OFR2 predicts that gadolinium substituting for zirconium (Gd_Zr) in c-zirconium(IV) nitride (#220) (1 out of 12) (remark: doubtful) has a total magnetic moment per cell of 6.89 Bohr magnetons and a maximum local spin moment of 6.605 Bohr magnetons.
rev-vdW-DF2 gives the neutral zinc vacancy (V_Zn) in Mg₃ZnO₄ (#12) (32-atom supercell) a total magnetic moment per cell of 2 Bohr magnetons and a maximum local spin moment of 0.216 Bohr magnetons.
rVV10 predicts that FeNb₂S₆ (#8) has an E_form of -0.98 eV per atom.
LDA predicts that the (311) surface of L12 Fe3Pt (Pm-3m) (6.6 Å film) has a magnetic moment of 2.22 μB/atom.
SevenNet-0 (machine-learned potential) predicts that ilmenite lithium niobate has a cell volume per atom of 11.7 Å3/atom. In experiments on it, the volume is 11.26 Å³/atom (diffraction).
HSE06 predicts that Ni₂Fe₂CoPd₂ (#6) has a magnetic moment of 1.53 μB/atom.
r2SCAN+rVV10 gives antimony substituting for chromium (Sb_Cr) in Nb₆MoCr (#139) (1 out of 4) an average DOS within approximately ±0.4 eV of the Fermi level of 1.002 states/eV per atom.
PBEsol predicts that rhenium substituting for molybdenum (Re_Mo) in MoNi₅ (#216) (1 out of 4) has a substitution energy of 0.79 eV.
LDA predicts that δ-AuSn (#194) has an average DOS within approximately ±0.4 eV of the Fermi level of 0.340 states/eV per atom.
PBEsol predicts that a two-dimensional (2D) nanosheet of CaFAt has an electron affinity of 2.46 eV.
HSE06 gives CsLaPbF₆ (#143) a computed largest energy gap near the Fermi level of 6.705 eV and a computed energy gap between occupied and unoccupied states of 6.705 eV.
PBEsol gives neutral interstitial hafnium (Hfᵢ) in Hf₃CrAl₃Ge₂ (#157) (27-atom supercell) a maximum host-atom displacement of 2.646 Å.
BEEF-vdW gives Ti₂Mn₂IrCoGe₂ (#115) an average DOS within approximately ±0.4 eV of the Fermi level of 0.365 states/eV per atom.
PBEsol predicts that the (112̄0) surface of FeCo₂Ni₄ (#160) (3.7 Å thick film) has a magnetic moment of 1.36 μB/atom.
r2SCAN gives a neutral Ga interstitial in InCrGaF6 (C2) (27-atom cell) a computed largest energy gap near the Fermi level of 0.846 eV and a computed energy gap between occupied and unoccupied states of 0.846 eV.
EAM (force field) predicts that Ta₂WPt (#40) has a shear modulus (VRH average) of 77.04 GPa, a polycrystalline Young's modulus (Hill) of 206.7 GPa, a highest Gamma-point phonon wavenumber of the calculated cell of 238.8 1/cm, a ΔE_mix vs. Pm3̄n W₃Pt and Pm3̄n Ta₃Pt of -14.90 meV per atom, a Poisson's ratio (Voigt–Reuss–Hill average) of 0.342 and a longitudinal acoustic velocity (polycrystalline average) of 4.266 km/s.
PBEsol gives rhenium substituting for strontium (Re_Sr) in infinite-layer SrCuO₂ (1 out of 8) (remark: doubtful: differences from other cells or methods may come from unequal k-meshes, smearings or other settings) a maximum local spin moment of 1.126 Bohr magnetons.
HSE06 predicts that the (110) surface of MoIr₃Al₂ (#123) (10.2 Å thick film) has a work function of 4.79 eV.
r2SCAN+rVV10 gives Fe₆AlGe (#187) an average DOS within approximately ±0.4 eV of the Fermi level of 0.572 states/eV per atom, a spin polarisation of the electronic states near the Fermi level of -36.03 % and a maximum local spin moment of 2.643 Bohr magnetons.
PBEsol gives La₃Tl₄Sn₂ (#12) a cell volume per atom of 29.4 Å3/atom.
r2SCAN gives WCo₄Al (#164) an average DOS within approximately ±0.4 eV of the Fermi level of 0.940 states/eV per atom, a spin polarisation of the electronic states near the Fermi level of -40.70 % and a maximum local spin moment of 1.853 Bohr magnetons.
LDA gives Cr₈Ru (#139) a computed band gap E_g of 0.00 eV.
PBEsol+SOC predicts that triiron aluminide (#194) has a magnetic moment of 1.65 μB/atom. Experimentally, Fe3Al (Fm-3m) has a saturation moment per atom of 1.3 μB.
PBEsol gives F substituting for O in CaWO4 (I41/amd) (1 in 24) a computed largest energy gap near the Fermi level of 3.221 eV and a computed energy gap between occupied and unoccupied states of 0.841 eV.